Calculated properties

formula, space group, method, result, observed
Cs3ZnCl5, I4/mcm, r2SCAN+rVV10, dE_g/dP 114 meV/GPa; calculated dE_g/d ln V -1.89 eV; calculated slope of the minimum direct gap vs. ln(V/V0) -1.89 eV; incompressibility K 16.6 GPa, -
cubic LaCu3Cr4O12, "Im-3, no. 204", r2SCAN+U, dE_g/dP -3.2 meV/GPa; calculated dE_g/d ln V 0.71 eV; logarithmic volume derivative of the magnetic moment 0.45; incompressibility K 223 GPa, -
rhombohedral NaYS2, "R-3m, no. 166", DFT-r2SCAN, dE_g/dP -42.0 meV/GPa; calculated dE_g/d ln V 2.01 eV; calculated slope of the minimum direct gap vs. ln(V/V0) 1.29 eV; incompressibility K 47.8 GPa, -
orthorhombic ordered Ba0.75Ca0.25Se, "Cmmm, no. 65", r2SCAN+rVV10, dE_g/dP -47.8 meV/GPa; calculated dE_g/d ln V 2.05 eV; calculated slope of the minimum direct gap vs. ln(V/V0) 2.01 eV; incompressibility K 43.0 GPa, -
tetragonal AgInSiSe4, "I-4, no. 82", r2SCAN+rVV10, dE_g/dP 36.3 meV/GPa; calculated dE_g/d ln V -1.39 eV; calculated slope of the minimum direct gap vs. ln(V/V0) -0.38 eV; incompressibility K 38.3 GPa, -
rhombohedral AgCrSe2, "R-3m, no. 166", DFT-r2SCAN, dE_g/dP -19.7 meV/GPa; calculated dE_g/d ln V 1.49 eV; calculated slope of the minimum direct gap vs. ln(V/V0) -0.28 eV; logarithmic volume derivative of the magnetic moment 0.43; incompressibility K 75.7 GPa, "AgCrSe2 (R3m): bulk modulus 57.8 GPa (roughly, at room temperature, from ultrasonic speeds of sound)"
trigonal CaAg2Se2, "P-3m1, no. 164", DFT-r2SCAN, dE_g/dP 28.6 meV/GPa; calculated dE_g/d ln V -1.63 eV; calculated slope of the minimum direct gap vs. ln(V/V0) -1.34 eV; incompressibility K 57.1 GPa, -
triclinic ordered ReSe0.5S1.5, "P-1, no. 2", r2SCAN+rVV10, dE_g/dP -59.5 meV/GPa; calculated dE_g/d ln V 2.16 eV; incompressibility K 36.3 GPa, -